LiAsO3 (C2/c): theory against experiment

Density. Calculations give 3.79 g/cm³ with r2SCAN+D4, 3.77 g/cm³ with HSEsol, 3.72 g/cm³ with r2SCAN, 3.44 g/cm³ with HSE06 and 3.81 g/cm³ with r2SCAN+rVV10. Measurements give 3.66 g/cm³ (single crystal, pycnometry).

Volume. Calculations give 12.48 Å³/atom with HSE06, 11.33 Å³/atom with r2SCAN+rVV10, 11.43 Å³/atom with HSEsol, 11.39 Å³/atom with r2SCAN+D4 and 11.6 Å³/atom with r2SCAN. Experiment gives 11.80 Å³/atom (diffraction).